Simulation summary

Q: What does PBEsol+D3 give for ordered SnS1.5Se0.5 (P3m1) (-2.4% biaxial strain in the (0001) plane)?
A: The calculated VBM–CBM gap is 0.33 eV.

Task: estimate the DFT-PBE result for CoCu5Sn6 (P-3m1) (+1% uniaxial strain along [1-100]).
Answer: a 4.160 Å, length of lattice vector c 15.30 Å, mass per unit volume 7.951 g/cm3, mean nearest-neighbor separation 2.614 Å, distance from cobalt to the closest atom in its first coordination shell 2.512 Å and longest Co–X distance (X = first-shell neighbor) 2.654 Å

Task: estimate the PET-OMat-S (machine-learned potential) result for ordered Na2Se0.25S0.75 (Pm-3m) (remark: without LO-TO splitting).
Answer: ω_max(Γ) 228 cm⁻¹

Q: What does HSE03 give for PdCrO2 (C2/m)?
A: The calculated VBM–CBM gap is 0.00 eV.
In the lab, PdCrO2 (delafossite, paramagnetic, R-3m) shows a band gap of 0 eV (metallic, no gap).

Task: estimate the DFT (r2SCAN) result for B1 magnesium sulphide.
Answer: cell volume per atom 17.5 A^3/atom
As measured, MgS (Fm-3m) has a volume of 17.61 Å³/atom (diffraction).

Q: What does SevenNet-l3i5 (machine-learned potential) give for GdTaO4 (P2/c)?
A: The cell volume per atom is 13.0 A^3/atom.
In the lab, it shows a volume of 12.61 Å³/atom (diffraction).

Task: estimate the TPSS result for Y2GeSiO7 (Pm) (remark: doubtful: it includes the strain energy of another functional's geometry).
Answer: formation energy from the elements -2.98 eV per atom

Task: estimate the PET-MAD-S 1.6 (machine-learned potential) result for TiVC2 (Pmmm).
Answer: formation energy from the elements -0.03 eV per atom

Q: What does PBE+D3(BJ) give for MoWS2Se2 (P-6m2) (+0.75% biaxial strain in the (0001) plane)?
A: The strain perpendicular to the (0001) plane is -0.265 %.

Q: What does DFT-PBEsol give for rutile manganese difluoride (remark: not the ground state)?
A: The magnetic moment is 1.67 Bohr magnetons per atom.

Q: What does DFT-PBEsol give for PtPd3Ge4 (Pm)?
A: The cell volume per atom is 15.9 A^3/atom.

Task: estimate the DFT-PBE result for HfZr2TiSe8 (P-4m2) (remark: doubtful: the gap is so narrow that the bands may be crossed or inverted).
Answer: calculated VBM–CBM gap 0.12 eV

Q: What does DFT-PBEsol give for Th2N2Te (I4/mmm)?
A: The cell volume per atom is 21.3 A^3/atom.
Experimentally, it has a volume of 21.81 Å³/atom (diffraction).

Q: What does PET-OMat-S (machine-learned potential) give for MnFePt6 (P4/mmm)?
A: The cell volume per atom is 15.0 A^3/atom.

Task: estimate the PBE+D3 result for CuAlAsI (R3m).
Answer: electronic DOS in a window of about ±0.2 eV centered on the Fermi energy 0.382 states/eV per atom and mean Fermi speed 6.513 10⁵ m/s

Q: What does HSE06@PBE give for a sheet of BiSb5Se9?
A: The E_vac − E_CBM is 4.64 eV.

Task: estimate the DFT-PBEsol result for La2YAl3O9 (Cmmm).
Answer: longest Al–X distance (X = first-shell neighbor) 1.886 Å

Task: estimate the GFN1-xTB (tight binding) result for W2MoVS8 (Pmm2).
Answer: lowest zone-center optical phonon frequency (negative if imaginary) 20.06 cm⁻¹

Task: estimate the DFT (LDA) result for SnGe2O6 (C222) (on the lattice of SnSi2O6).
Answer: mean nearest-neighbor separation 1.718 Å and ⟨dNN⟩ (Ge site, 4-fold coordination) 1.696 Å

Task: estimate the DFT-PBE result for ordered Mg0.5Zn0.5Se (P3m1) (P3m1 order with 12% unlike pairs).
Answer: cell volume per atom 25.2 A^3/atom

Task: estimate the DFT-PBEsol result for NbFeN2 (P-4m2) (remark: doubtful).
Answer: electronic DOS in a window of about ±0.2 eV centered on the Fermi energy 0.839 states/eV per atom and mean Fermi speed 2.544 10⁵ m/s

Q: What does PBE+U give for Sr2Eu2Pd7Sn9 (P-4m2)?
A: The magnetic moment is 0.71 Bohr magnetons per atom.

Q: What does GFN1-xTB (tight binding) give for ordered InP0.4As0.6 (R3m) (remark: without LO-TO splitting)?
A: The ω_max(Γ) is 342 cm⁻¹.

Q: What does PBEsol+D3(BJ) give for InGaSeTe (P-6m2)?
A: The formation energy from the elements is -0.35 eV per atom.